DFT results

| Compound | Symmetry | System | Theory | Remark | Result | expt. |
|---|---|---|---|---|---|---|
| cubic RbAu (rubidium auride) | #221 | -3% (001) biaxial strain | MACE-MPA-0 (machine-learned potential) | - | cell volume per atom 35.1 Å³ per atom | unstrained RbAu (Pm-3m): volume = 34.64 Å³/atom (diffraction) |
| cubic Pb₃SnO | #221 | - | MACE-MPA-0 (machine-learned potential) | without LO-TO splitting | highest phonon wavenumber at q = 0 (without LO–TO splitting) 85 1/cm | - |